Calculated properties

We ran GW (G₀W₀@PBE) on zinc-blende ZnO (+3% biaxial strain in the (111) plane) and found that its calculated smallest direct gap is 1.593 eV. Experimentally, unstrained ZnO (zinc blende, F-43m) has a band gap of 3.27 eV.
When tetragonal calcium zinc nitride (Ca2ZnN2) (I4/mmm) (at 4 GPa) is calculated with GW (G₀W₀@PBE), the calculated smallest direct gap is 2.024 eV. In the lab, Ca2ZnN2 (crystalline Ca2ZnN2, I4/mmm) at ambient pressure shows a smallest direct gap of 1.9 eV (powder).